DFT results

Ru1 Ti2 Zn1 in P4/mmm, #123
functional: r²SCAN
E_form: -0.5 eV per atom

Ba3 Sr2 in P2_1/m, #11
functional: r²SCAN
E_form: 0.0 eV per atom

Cs2 Hg2 Np1 Se5 in P2/c, #13
functional: r2SCAN+rVV10
E_form: -1.1 eV per atom

Am1 Fe1 O6 Te1 in P-31c, #163
functional: r2SCAN+U
E_form: -2.0 eV per atom

Ba1 Cu1 Ge2 Pd1 in I-4m2, #119
functional: r²SCAN
E_form: -0.5 eV per atom

C4 Ca1 Cr4 in I4/m, #87
functional: r²SCAN
E_form: -0.1 eV per atom

P4 Sn3 in C2/m, #12
functional: r²SCAN
E_form: 0.0 eV per atom

ye'elimite (Ca4Al6O12(SO4)) in I-43m, #217
functional: r²SCAN
E_form: -3.1 eV per atom
experiment: Ca4Al6O12(SO4) (mainly orthorhombic ye'elimite with minor cubic polymorph, Pcc2): formation enthalpy -8524 kJ/mol (powder, 298.15 K)